Calculated properties

r2SCAN+rVV10 predicts that Ba$_2$As [P$\bar{3}$m1] has a formation energy per atom of -1.07 eV per atom.
r2SCAN meta-GGA predicts that Rh$_2$La$_3$Si$_3$ [Cmcm] has a theoretical density of 6.55 g/cm3, an E$_{compound}$ − E$_{competing}$ phases of 93 meV/atom, a cohesive energy per atom of 5.48 eV per atom and a density of states at the Fermi level of 0.65 per eV per atom.
HSE06 hybrid DFT predicts that BiHC2O6 [C2] has a formation energy per atom of -1.22 eV per atom.
GGA-PBE gives Ru$_2$B [Pnnm] a volume per atom of 11.9 Å³/atom.
r2SCAN meta-GGA gives TiB [Cmcm] a net magnetization of 0.00 μB/atom.
r2SCAN+rVV10 predicts that SnPb$_4$TeS$_4$ [R3m] has a formation energy per atom of -0.58 eV per atom.
r2SCAN+U predicts that Ba3Fe4CrO12 [C2] has an energy by which FM order is favored over the best competing order of -318 meV per magnetic atom.
r2SCAN fit to orders, mean field gives Cr$_2$LiNaS$_4$ [Imma] (transition: Curie) a mean-field Curie temperature from energy mapping of 211 K.
the RPA on formation and cohesion (on PBEsol's orbitals) predicts that tetragonal strontium disilicide has a formation energy from exact exchange plus RPA correlation (EXX+RPA) of -0.36 eV per atom and a RPA cohesive energy of 3.76 eV per atom. In the lab, SrSi2 (I41/amd) shows a formation enthalpy of -120.9 kJ/mol (298 K, Knudsen effusion mass spectrometry and weight loss).
GGA-PBE predicts that potassium zinc telluride (K2ZnTe2) [Ibam] has a formation energy per atom of -0.88 eV per atom.
r2SCAN meta-GGA predicts that Lu2YAl3 [P-3m1] has a formation energy per atom of -0.42 eV per atom.
r2SCAN meta-GGA gives CuAs$_2$Cl [P2$_1$/m] a theoretical density of 4.56 g/cm3, an E$_{compound}$ − E$_{competing}$ phases of 6 meV/atom and a cohesive energy per atom of 3.06 eV per atom.
r2SCAN+U predicts that V$_3$SiO$_6$ [P$\bar{1}$] has a maximum local magnetic moment of 2.03 μB, a magnetization of 0.00 T and an energy by which FM order is favored over the best competing order of -65 meV per magnetic atom.
r2SCAN+U+rVV10 predicts that Cs2Cr2HCl5 [Cc] has a maximum local magnetic moment of 2.85 μB, a magnetization of 0.00 T and an energy by which FM order is favored over the best competing order of -22.1 meV per magnetic atom.
r2SCAN meta-GGA gives Cr3MoSe6 [R-3] a formation energy per atom of -0.72 eV per atom.
GGA-PBE predicts that Au$_3$USi [I4mm] has a net magnetization of 0.00 μB/atom.
r2SCAN+U predicts that gillespite-type CrSrSi$_4$O$_{10}$ has a formation energy per atom of -3.05 eV per atom.
r2SCAN meta-GGA predicts that Pd$_6$Gd$_3$Si$_4$ [Cmmm] has an elastic shear modulus of 37.4 GPa and a tensile modulus of 102 GPa.
a Pourbaix diagram (r2SCAN, with tabulated energies of ions and oxides) gives Ag$_2$RuO$_6$As [P$\bar{1}$] (pH: 7) an energy above the Pourbaix hull at pH = 7 and E = 1.23 V of 0.11 eV per atom, a mole fraction of constituent elements other than O and H leached or evolved as gas at 1.23 V, pH 7 of 75 % and a volume ratio of oxygen-containing solid products to the parent phase at pH 7 and 1.23 V of 0.2.
r2SCAN+U predicts that VCuF$_7$ [P$\bar{1}$] has a theoretical density of 3.64 g/cm3 and an E$_{compound}$ − E$_{competing}$ phases of 42 meV/atom.
r2SCAN+U+rVV10 gives Fe5Br2Cl10 [P2/m] a calculated smallest direct gap of 1.08 eV.
r2SCAN meta-GGA gives Co$_4$Tl$_3$F$_{13}$ [I4/mmm] a theoretical density of 6.81 g/cm3, an E$_{compound}$ − E$_{competing}$ phases of 72 meV/atom and a cohesive energy per atom of 3.92 eV per atom.
r2SCAN meta-GGA gives Cd$_2$LaCsTe$_4$ [P3m1] a theoretical density of 5.29 g/cm3, an E$_{compound}$ − E$_{competing}$ phases of 40 meV/atom and a cohesive energy per atom of 3.13 eV per atom.
r2SCAN meta-GGA predicts that Sc$_2$YSi$_2$ [P4/mbm] has a volume per atom of 20.9 Å³/atom.
r2SCAN+rVV10 gives chalcopyrite FeAgSe$_2$ [I$\bar{4}$2d] a theoretical density of 5.66 g/cm3 and a cohesive energy per atom of 3.66 eV per atom.
GGA-PBE predicts that cesium lithium tungstate [I$\bar{4}$] has a calculated smallest direct gap of 4.74 eV.
the RPA on formation and cohesion (on PBEsol's orbitals) gives alpha-Al2O3 [R-3c] a formation energy from exact exchange plus RPA correlation (EXX+RPA) of -3.33 eV per atom and a RPA cohesive energy of 6.05 eV per atom. When Al2O3 (R-3c) is measured, the formation enthalpy is -1675.7 kJ/mol (α) and the cohesive energy is 6.342 eV per atom (hexagonal, 0 K).
r2SCAN meta-GGA predicts that Be$_4$NbY$_2$S [R$\bar{3}$m] has an elastic shear modulus of 80 GPa and a tensile modulus of 192 GPa.
r2SCAN+rVV10 predicts that MgK$_2$SiS$_4$ [P2$_1$] has a formation energy per atom of -1.37 eV per atom.
r2SCAN+rVV10 predicts that Mn$_2$CaAs$_2$ [P$\bar{3}$m1] has a volume per atom of 21.2 Å³/atom.
GGA-PBE gives Fe$_4$ScSi$_2$ [Pnnm] a volume per atom of 12.8 Å³/atom.
PBEsol+DMFT at 600 K with a fixed double counting, paramagnetic gives SmMnCoSiC [C2/m] (double counting: fixed, kelvin: 600) (remark: 4f levels left out; 4f moments left out) a gap in the paramagnetic DMFT spectral function of 0.0 eV, an effective mass enhancement from dynamical mean-field theory of 2.2, a Sommerfeld constant per formula unit calculated within DMFT of 32.5 mJ/(mol K²), a maximum persistent local moment μ$_{loc}$ (one Cartesian component, paramagnetic DMFT) of 1.1 μB and a largest equal-time local moment along one axis in DMFT of 2.21 μB.